We ran DFT-PBEsol on Na in Im-3m and found that its average volume per atom is 36 Å³/atom. In experiments on Na (Im-3m), the volume is 39.49 Å³/atom (293 K, diffraction). When fcc Ti (at p = 4 GPa) is calculated with DFT-PBEsol, the calculated E_gap is 0.0 eV. In the lab, Ti (P63/mmc) at ambient pressure shows a band gap of 0 eV (a metal, no gap).